PET-OMat-S (machine-learned potential) run on As₅Ga₇Sb₂ (I-4m2) finished: E_f = -0.26 eV/atom
r²SCAN run on RhAg (Pm-3m) finished: magnetic moment per atom = 0.55 Bohr magnetons per atom
r²SCAN run on Ti₂InC (titanium indium carbide) (P6₃/mmc) finished: average volume per atom = 15.0 Å³ per atom
WC run on Cd₅MgS₄Te₂ (Cm) finished: conduction-band effective mass = 0.12 m_0
r²SCAN run on CaPtF (calcium platinum fluoride) (R-3m) finished: crystallographic density Dx = 7.487 g cm⁻³, average nearest-neighbor distance = 2.326 Å, a-axis lattice constant = 4.232 Å, lattice parameter c = 21.80 Å, mean Ca-site bond distance (CN = 4) = 2.505 Å
PBE0 run on Ge₇S₅SeTe (R3m) (remark: doubtful: it relaxed to a cell whose proportions differ from the given one's by over 8%) finished: theoretical minimum direct band gap = 1.478 eV
r2SCAN+rVV10 run on Ge2PtSe3S3 (Cm) finished: theoretical band gap = 0.57 eV
HISS run on KO₄Se (P-1) finished: theoretical minimum direct band gap = 7.112 eV
LDA run on Ag₂AuTe₄TiTl (P-42m) finished: theoretical minimum direct band gap = 1.082 eV
MACE-MPA-0 (machine-learned potential) run on Hf-Ag-Au compound HfAg₂Au (I4/mmm) (remark: without LO-TO splitting) finished: highest optical phonon frequency at Γ = 149 cm⁻¹
HSE06 run on NaTl3Br4 (Cmmm), +3% uniaxial strain along [010] finished: theoretical band gap = 2.82 eV
rVV10 run on GaSSeTl (C2/m), -3% [100] uniaxial strain finished: average volume per atom = 26.2 Å³ per atom
HSE06+D3(BJ) run on In2Ga2S3Se (P3m1), at 3 GPa finished: theoretical band gap = 1.67 eV
r²SCAN run on blue gold (AuIn₂), +0.5% (110) biaxial strain finished: average DOS within approximately ±0.2 eV of the Fermi level = 0.332 states/eV per atom, mean magnitude of the group velocity on the Fermi surface = 12.10 10⁵ m/s, energy difference ΔE with respect to the unstrained lattice = 0.137 meV per atom, average in-plane stress (σxx + σyy)/2 (tensile > 0) = 0.342 GPa
HSE06 run on CsVSe₂ (cesium vanadium selenide) (C2/c) finished: magnetic moment per atom = 0.50 Bohr magnetons per atom
PBEsol run on CaClCsI₃Rb (Imm2) finished: theoretical band gap = 3.97 eV
LDA run on Rh-Co-Al compound RhCoAl₂ (Fm-3m) finished: bulk modulus = 214 GPa
DD-PBE0 run on YGa₂AlN₄ (yttrium gallium aluminum nitride) (Pmm2) finished: theoretical minimum direct band gap = 3.385 eV
PBEsol run on LuSc₂InN₄ (lutetium scandium indium nitride) (I4/mmm) finished: lowest optical phonon frequency at Γ (imaginary shown as negative) = 149.2 cm⁻¹, Tr(κL)/3 at 300 K = 12.89 W m⁻¹ K⁻¹, lattice thermal conductivity κ⊥ (normal to c) at 300 K = 13.70 W m⁻¹ K⁻¹, κL along the c axis at 300 K = 11.28 W m⁻¹ K⁻¹, average lattice thermal conductivity of the isotopically pure crystal at 300 K = 12.90 W m⁻¹ K⁻¹
HSE06+BSE run on B-Ta2O5 (C2/c), at 9 GPa finished: Eb^exc of the direct-exciton ground state = 0.541 eV, energy of the lowest optically active exciton = 4.582 eV, index of refraction n at a wavelength of 589 nm accounting for electron-hole attraction = 2.428; vs observed: Ta2O5 (phase not stated) at ambient pressure: refractive index = 2.28 (at 400 nm)
BEEF-vdW run on rhombohedral LaFeO3 (R-3c), -1.2% biaxial strain in the (0001) plane (remark: doubtful) finished: average volume per atom = 11.8 Å³ per atom; vs observed: unstrained LaFeO3 (Pnma): volume = 12.14 Å³/atom (275 K, diffraction)
WC run on Hf-Pt-Zn compound HfPtZn₂ (F-43m) finished: E_f = -0.60 eV/atom
r2SCAN+rVV10 run on InGaS2Se (Cmc21), -0.75% uniaxial strain along [010] finished: theoretical band gap = 1.89 eV
PBEsol run on Fe-Co compound Fe₅Co (Cmmm) finished: magnetic moment per atom = 2.27 Bohr magnetons per atom
r²SCAN run on As₂Ga₄InP₃ (R3m), +1.5% [11-20] uniaxial strain finished: energy difference ΔE with respect to the unstrained lattice = 1.861 meV per atom, uniaxial stress (tension positive) = 1.767 GPa
r²SCAN run on Co2NiRu5 (I4/mmm) finished: a-axis lattice constant = 3.713 Å, lattice parameter c = 14.53 Å, crystallographic density Dx = 11.30 g cm⁻³, average nearest-neighbor distance = 2.557 Å
r2SCAN+D3(BJ) run on Ge4S5Se3 (Pm) finished: mean Ge-site bond distance (CN = 6) = 2.459 Å
PBEsol run on TaTiGe (tantalum titanium germanide) (I4/mmm) finished: bulk modulus = 179 GPa
PET-MAD-S 1.6 (machine-learned potential) run on ScZrN (scandium zirconium nitride) (P-6m2), +1.5% biaxial strain parallel to (11-20), zero out-of-plane strain (remark: without LO-TO splitting) finished: highest optical phonon frequency at Γ = 534 cm⁻¹
PET-OMat-S (machine-learned potential) run on Ba₂Ge₄Pt₂SbSn (Amm2) finished: average volume per atom = 24.1 Å³ per atom
r2SCAN0 run on Cs2SrPb2Se4 (C2/m) finished: theoretical band gap = 2.54 eV
SevenNet-0 (machine-learned potential) run on BaCaOTe (P6₃mc) (remark: without LO-TO splitting) finished: highest optical phonon frequency at Γ = 529 cm⁻¹